Simulation summary

- S2N2 (disulfur dinitride) (space group No. 14): BSE on r2SCAN N K-edge XLD 7.86 Mb, energy of the first N K-edge peak below the conduction band minimum (BSE) 2.9 eV
- MgRh2P (space group No. 62): r2SCAN, at 300 K with vibrations equilibrium volume at 300 K (r2SCAN + phonons) 14.45 Å3/atom
- Ni3In2S2 shandite: anisotropic Eliashberg theory in r2SCAN anisotropic Eliashberg Tc (r2SCAN, with any spin-orbit correction) 0.0 K
- KSb (space group P21/c): r2SCAN calculated energy gap 0.93 eV; vs expt.: band gap 0.9 eV
- Zr4BN3 (space group No. 166), spin-orbit: if heavy: phonons alone in r2SCAN, at 300 K phonon contribution to the electrical resistivity at 300 K 32.77 μΩ cm, r2SCAN electron mean free path at 300 K, including any spin-orbit correction 5.2 nm
- Cs2RbAg3P2 (space group No. 166): r2SCAN+rVV10 volume 30.2 Å3/atom
- LiNiO2 (lithium nickelate) (space group No. 12): r2SCAN+U density 4.87 g/cm³, E_compound − E_competing phases 21 meV/atom, density of states at the Fermi energy 0.05 per eV per atom; vs expt.: LiNiO2 (layered, R-3m): density 4.8 g/cm³ (theoretical (crystallographic) density)
- Hf2C (space group No. 166): r2SCAN volume 16.3 Å3/atom
- ordered ZnTe0.5Se0.5 (space group No. 160): r2SCAN+rVV10 lattice thermal conductivity along the a axis at 300 K from the Boltzmann transport equation with r2SCAN 12.32 W/m-K, κph(300 K) parallel to b from the Peierls–Boltzmann equation at the r²SCAN level 12.32 W/m-K, c-axis lattice thermal conductivity at 300 K from the Boltzmann transport equation with r2SCAN 11.59 W/m-K, phonon mean free path at 50% cumulative lattice thermal conductivity at 300 K (BTE, r2SCAN) 99.4 nm, κL (avg., isotopically pure, 300 K, r2SCAN-BTE) 12.61 W/m-K, r2SCAN BTE 4ph share of heat-carrying phonon scattering at T = 300 K 17.3 %
- ordered BaHf0.5Ti0.5O3 (space group No. 99): HSE06 volume 13.7 Å3/atom
- (10-12)-oriented Zr4SiC2 surface (space group No. 194): r2SCAN surface energy γ 1.89 J/m²
- MnZrO3 (space group No. 161): Boltzmann equation in r2SCAN+U off-diagonal share of the phonon thermal conductivity at 300 K in an r2SCAN+U BTE calculation 6.18 %, r2SCAN+U BTE mode-averaged phonon linewidth normalized by frequency at 300 K 2.63 %
- ordered Cd0.6Zn0.4Te0.2Se0.8 (space group No. 44): derived from AMSET without the carriers' screening of phonons (r2SCAN's bands fitted to HSE06's, with spin-orbit coupling), and from the phonons' Boltzmann equation (r2SCAN+rVV10) maximum n-type thermoelectric figure of merit at 600 K (κL scaled from 300 K) 0.165
- (041)-oriented Mg5Cd6 surface (space group No. 65): r2SCAN surface energy γ 0.62 J/m²
- Y3IrGa3 (space group No. 63): r2SCAN E_f -0.79 eV per atom
- ordered Rb0.5Na3.5CoO3 (space group No. 12): PBEsol+DMFT at 600 K with no U on the anions, paramagnetic, at long wavelengths long-wavelength refractive index from DMFT 1.901
- Ta2Ga4C5 (space group No. 166): r2SCAN bulk modulus B 191 GPa
- Cs2In2(Te4O10)(TeO3)2 (space group No. 2): r2SCAN volume 18.4 Å3/atom; vs expt.: volume 17.95 Å³/atom (298 K, diffraction)
- Ba3Nb2S7 (space group I4/mmm): anisotropic Eliashberg theory in PBEsol Tc obtained by solving the anisotropic Eliashberg equations 0.1 K
- CaPt2AlSi (space group No. 129): r2SCAN E_f -1.09 eV per atom
- Ga2AlN3 (space group No. 36), temperature: 600, bands: hse06, carriers: holes, doping: 19: perturbation theory (r2SCAN) AMSET input high-frequency relative permittivity 5.0
- Rh7Pd6 (space group No. 166): r2SCAN bulk modulus B 198 GPa
- Mn2GaGe (space group I4mm): r2SCAN+DMFT at 600 K with a fixed double counting DMFT-calculated visible light transmission (VLT) through a 10 nm metal layer 17 %, calculated paramagnetic-state gap in the dynamical mean-field theory calculation of optical properties 0.0 eV, optical spectral weight ratio SW_DMFT/SW_band (0.5 eV cutoff) 120 %, absorption coefficient at a wavelength of 5000 nm from dynamical mean-field theory 18.7 per μm, R(5000 nm) from DMFT 76 %, DMFT solar absorptance of a flat surface 41.5 %
- (103)-oriented Ba10Sb4O3 surface (space group No. 139): r2SCAN surface energy γ 0.44 J/m²
- CdAlSbSe (space group No. 160): strained cells' levels (r2SCAN, without spin-orbit coupling) deformation potential Ξ of the conduction band 3.4 eV
- LiB6C (space group No. 38): r2SCAN calculated energy gap 1.51 eV
- scheelite-type barium molybdate (space group No. 88): r2SCANh, of the electrons alone, at long wavelengths birefringence 0.006, refractive index 1.807
- elpasolite Rb2KInF6: DD-r2SCANH with spin-orbit coupling DD-r²SCANH Eg(min. direct) − Eg(fundamental) 0.30 eV
- chalcopyrite cadmium silicon arsenide (space group No. 122), start: HSE06: G0W0@HSE06 lowest direct HSE06+G0W0 bandgap 1.66 eV, smallest vertical gap relative to the band gap Eg, both from HSE06-based G₀W₀ 0.00 eV; vs expt.: band gap 1.55 eV (chalcopyrite)
- Rb4ZrTe4 (space group No. 137): HSE06 κL along a at 300 K (HSE06, BTE) 0.35 W/m-K, HSE06 phonon thermal conductivity in the b direction at 300 K from Boltzmann transport theory 0.35 W/m-K, lattice thermal conductivity along the c axis at 300 K (BTE, HSE06) 0.30 W/m-K, mean free path above which phonons carry half of the heat at 300 K (Boltzmann transport, HSE06) 13.5 nm, isotopically pure mean κL at 300 K (HSE06, BTE) 0.34 W/m-K, four-phonon scattering fraction for heat-carrying phonons at 300 K (BTE, HSE06) 19.4 %
- LiDyO2 (space group Pnma): r2SCAN0, of the electrons alone, at long wavelengths birefringence 0.094, refractive index 1.804
- Sc3Ni4Ge2Si2 (space group No. 71): r2SCAN E_f -0.85 eV per atom